DFT-HSE06 run on Cd3Te4Zn (space group I-42m, #121) finished: theoretical least direct gap = 1.68 eV, theoretical band gap with spin-orbit coupling = 1.38 eV
DFT-HSE06 run on chalcopyrite magnesium silicon phosphide (space group I-42d, #122) finished: theoretical least direct gap = 2.00 eV [experimental value: band gap 2.34 eV (chalcopyrite, UV-vis-NIR transmittance)]
DFT-HSE06 run on O4TeZn (space group I4_1md, #109) finished: theoretical least direct gap = 1.57 eV, theoretical band gap with spin-orbit coupling = 1.24 eV
DFT-HSE06 run on orthorhombic La2O5Ti finished: theoretical least direct gap = 5.33 eV, theoretical band gap with spin-orbit coupling = 5.19 eV, density = 5.47 g/cm³, energy above competing phases = -38 meV/atom [experimental value: density 5500 kg/m³]
DFT-HSE06 run on GdO16RbSn12Sr2 (space group P1, #1) finished: theoretical least direct gap = 2.30 eV
DFT-HSE06 run on FeGaO5Si (space group Pnma, #62) finished: theoretical least direct gap = 3.98 eV
DFT-HSE06 run on Ag2AuIn3O6 (space group C2/m, #12) finished: theoretical least direct gap = 2.33 eV, theoretical band gap with spin-orbit coupling = 1.27 eV
DFT-HSE06 run on Ba2O7Sr2 (space group Pmma, #51) finished: theoretical least direct gap = 4.63 eV